DFT results

Formula & Space group & Case & experiment & Functional & Result \\
\hline
Zr9Mo4O3 & P63/mmc & - & - & DFT-r2SCAN & volume 17 Å^3/atom \\
Zn5Te4S & Imm2 & - & - & r²SCAN+rVV10 & crystallographic density D$_x$ 5.52 g/cm^3; energy relative to the most stable decomposition products 30 meV per atom; cohesive energy 2.74 eV/atom \\
Na$_2$TlPt$_3$Ir$_3$B$_7$N$_7$Te$_{12}$ & P3 & - & - & r²SCAN+rVV10 & energy barrier for interlayer sliding 0.50 meV Å⁻² \\
Sc$_2$FeIr & Fm$\bar{3}$m & - & - & DFT-r2SCAN & net magnetic moment μ 0.0 μB/atom \\
La2Rh2In & P4/mbm & - & - & DFT-r2SCAN & net magnetic moment μ 0.0 μB/atom \\
Co$_8$Ge$_3$As$_5$ & Pm & - & - & DFT-r2SCAN & crystallographic density D$_x$ 8.51 g/cm^3; energy relative to the most stable decomposition products 0 meV per atom; D(E$_F$) 0.21 per eV per atom \\
cubic inverse perovskite Ca$_3$SiO & - & - & - & DFT-PBEsol & modulus of rigidity (G) 55 GPa; modulus of elasticity 128 GPa \\
Ba$_4$As$_2$Te & Cc & - & - & r²SCAN+rVV10 & formation energy per atom -1.6 eV/atom \\
KVO3 & Pbcn & - & KVO3 (Pbcm): band gap = 3.1 eV (powder, 295 K, diffuse reflectance) & DFT-r2SCAN & calculated electronic band gap 3.5 eV \\
ThOsAl$_2$ & Cmcm & spin-unpolarized & - & DFT-r2SCAN & formation energy per atom -0.5 eV/atom \\
CsSmS$_2$ & R$\bar{3}$m & - & - & DFT-r2SCAN & formation energy per atom -2.1 eV/atom \\
Li2Cd3SiS6 & P31m & - & - & a learned potential, on a structure that the potential relaxed and DFT didn't & V$_{MLIP}$ (MLIP-relaxed geometry, not DFT-relaxed) 22.27 Å^3/atom; ΔE$_f$ with both energy and relaxation from an ML potential instead of DFT -1.002 eV/atom; energy relative to competing phases from a machine-learning potential, on a geometry optimized with the potential but not with DFT 41 meV per atom \\